Calculated properties

crystal & space group & theory & result & expt. \\
\hline
RbCeNiSe$_{3}$ & Cmcm & r2SCAN+rVV10 shifted to the HSE06 gap & calculated offset of the absorption onset above the band gap 0.00 eV; optical absorption edge at 10 μm⁻¹ (direct transitions only) 1.30 eV; α$_{direct}$ at λ = 589 nm 11 per μm; theoretical maximum power conversion efficiency of a 0.5 μm thick solar cell from direct absorption 33.2 % & - \\
Y$_{2}$PtSe & Cmcm & r²SCAN & density of states at the Fermi level 0.64 per eV per atom & - \\
PtRhTe$_{2}$ & R3m & r2SCAN+rVV10 & Te 5p PDOS per atom integrated over occupied states 4.0; centre of gravity of the occupied Te 5p states with respect to the Fermi energy -3.65 eV & - \\
Y$_{6}$PdBi$_{2}$ & P$\bar{6}$2m & r2SCAN+rVV10 & modulus of rigidity (G) 36.2 GPa; Young modulus 91.2 GPa; Poisson's ratio ν 0.26; ρ$_{calc}$ 6.90 g/cm^3; bulk modulus 63.1 GPa; universal anisotropy index (5G_V/G$_{R}$ + K$_{V}$/K$_{R}$ − 6) 0.16 & - \\
HfTiAs & Pnma & r²SCAN & net magnetic moment μ 0.00 Bohr magnetons per atom & - \\
YMnTeO$_{6}$ & C2/c & r2SCAN+U & hydrostatic pressure coefficient of the energy gap -0.2 meV/GPa; calculated change in band gap per unit volumetric strain 0.03 eV; calculated derivative of the smallest direct gap with respect to ln V 0.06 eV; volume scaling exponent of the magnetic moment 0.19; bulk modulus 147 GPa & - \\
Mn$_{2}$Au$_{8}$In & C2/m & r²SCAN & In 5p PDOS per atom integrated over occupied states 2.5; centre of gravity of the occupied In 5p states with respect to the Fermi energy -4.30 eV & - \\
Ho2Cr2C3 & C2/m & r²SCAN & total mag. moment w/o 4f contribution 0.00 μB per formula unit & - \\
Co$_{8}$MnS$_{8}$ & Fm$\bar{3}$m & r²SCAN & average Bader volume per Co atom 10.9 Å3; average Bader volume per Mn atom 10.9 Å3; average Bader volume per S atom 19.1 Å3 & - \\
CaLaNS & R3m & r²SCAN & E$_{f}$ -1.93 eV/atom & - \\
Cu$_{2}$CoSn$_{3}$S$_{8}$ & R$\bar{3}$m & r²SCAN & shortest Cu–S bond length 2.31 Å; shortest Co–S bond length 2.40 Å; shortest Sn–S bond length 2.56 Å & - \\
La4SbAsTe2 & P2/m & r2SCAN+rVV10 & density of states at the Fermi level 0.44 per eV per atom & - \\
TaCrAl & Imma & r²SCAN & net magnetic moment μ 0.00 Bohr magnetons per atom & - \\
AgCoIrO6 & P-31c & r2SCAN+U & volume scaling exponent of the magnetic moment 0.16; bulk modulus 98.6 GPa & - \\
BaAu$_{2}$GaSn & I$\bar{4}$m2 & r²SCAN & reflectance at 450 nm 56 %; reflectance at 550 nm 62 %; reflectance at 633 nm 63 %; reflectance at 650 nm 64 % & - \\
RbKIrF$_{6}$ & P312 & r²SCAN & site-averaged Ir spin moment (incl. induced contributions) 1 μB & - \\
Ba6RhSn2 & P21/c & r²SCAN & electric field gradient V$_{zz}$ at Rh -1.59 ×10²¹ V/m²; EFG asymmetry (Rh) 0.93; electric field gradient V$_{zz}$ at Sn 4.41 ×10²¹ V/m²; EFG asymmetry (Sn) 0.69 & - \\
Ba$_{2}$Mg$_{3}$ZnSn$_{4}$ & P$\bar{4}$m2 & r²SCAN & Ba 5p PDOS per atom integrated over occupied states 6.0; centre of gravity of the occupied Ba 5p states with respect to the Fermi energy -14.05 eV; Zn 3d PDOS per atom integrated over occupied states 10; centre of gravity of the occupied Zn 3d states with respect to the Fermi energy -7.42 eV; Sn 5s PDOS per atom integrated over occupied states 1.7; centre of gravity of the occupied Sn 5s states with respect to the Fermi energy -7.29 eV & - \\
Hf$_{2}$PdCu$_{3}$Al$_{2}$ & P3m1 & r²SCAN & Al 3p PDOS per atom integrated over occupied states 2.6; centre of gravity of the occupied Al 3p states with respect to the Fermi energy -3.18 eV & - \\
La3CBi & Cmmm & r2SCAN+rVV10 & calculated fundamental gap including spin–orbit effects 0.00 eV & - \\
Mg$_{5}$ZnSn & P4/mmm & r²SCAN & E$_{f}$ -0.09 eV/atom & - \\
Mo(O$_{2}$)F$_{5}$ & Immm & r2SCAN+rVV10 & net magnetic moment μ 0.38 Bohr magnetons per atom & - \\
Ac2AsH2Cl & P-3m1 & r²SCAN & calculated E$_{g}$ 1.79 eV & - \\
rubidium hydrogen sulfate (RbHSO$_{4}$) & P2$_{1}$/c & r²SCAN & volume per atom 14.9 Å^3/atom & volume = 15.04 Å³/atom (diffraction) \\
YbS$_{2}$Cl$_{2}$ & P$\bar{1}$ & r2SCAN+rVV10 & average Bader volume per Yb atom 15.5 Å3; average Bader volume per S atom 24.7 Å3; average Bader volume per Cl atom 28.5 Å3 & - \\
C$_{18}$H$_{26}$N$_{2}$O$_{20}$Yb$_{2}$ & P$\bar{1}$ & r2SCAN+rVV10 & shortest H–O bond length 0.98 Å; shortest H–C bond length 1.08 Å; shortest C–O bond length 1.25 Å; shortest N–C bond length 1.33 Å; C–C nearest-neighbor distance 1.39 Å; shortest Yb–O bond length 2.21 Å & - \\
clinoenstatite (MgSiO3) & P21/c & r²SCAN & bulk/shear modulus ratio 1.48; longitudinal speed of sound 8.30 km s⁻¹; transverse sound velocity 4.95 km s⁻¹; Debye-averaged speed of sound 5.48 km s⁻¹; Θ$_{D}$ 747 K; κ$_{ph}$,min 2.1 W/(m K) & MgSiO3 (Pbca): mean speed of sound = 5.376 km/s (measured elastic constants); MgSiO3 (bridgmanite, Pnma): transverse speed of sound = 6.69 km/s; MgSiO3 (enstatite, Pbca): Debye temperature = 719 K; MgSiO3 (perovskite, Pnma): longitudinal speed of sound = 10.93 km/s (isotropic aggregate value) \\
Tb$_{2}$RuB$_{6}$ & Pbam & r²SCAN & resistivity–mean free path product along the worst axis 113 ×10⁻¹⁶ Ω m² & - \\
grossite (calcium dialuminate) & - & r²SCAN & n-type DOS effective mass 0.44 m₀; effective DOS N$_{c}$ (T = 300 K) 7.2e+18 cm⁻³; splitting between the lowest and second-lowest conduction bands 2.32 eV; m$_{h}$* 2.1 m₀; density of states effective mass of holes 4.8 m₀; 300 K effective density of valence-band states N$_{V}$ 2.6e+20 cm⁻³ & - \\
LaCo2Si & P63/mmc & r²SCAN & net magnetization 0.44 T; Fermi-level spin polarization -48 % & - \\
CeGdCl$_{3}$ & C2/m & HSE06 & calculated minimum direct band gap 1.10 eV & - \\
TiMnRh$_{4}$Zn$_{2}$ & P4/mmm & r²SCAN & volume scaling exponent of the magnetic moment 0.57; bulk modulus 197 GPa & - \\